First-principles data

When tetradymite-type Sb2SeTe2 is calculated with HSE06+D3(BJ) (remark: doubtful: the gap is so narrow that the bands may be crossed or inverted), the calculated direct gap E_g,dir is 0.057 eV. In experiments on it, the band gap is 0.34 eV (296 K, optical transmission).